Benchmark for CoNb3S6 (P6322)

Lattice constant a: expt.: 5.749 Å (powder neutron diffraction); 5.741 Å (single crystal, 1.5 K, single-crystal neutron diffraction); 5.768 Å (ordered 2s-NbS2 superstructure, X-ray powder diffraction) | calculated: DFT (PBEsol) 5.682 Å; DFT (r2SCAN) 5.76 Å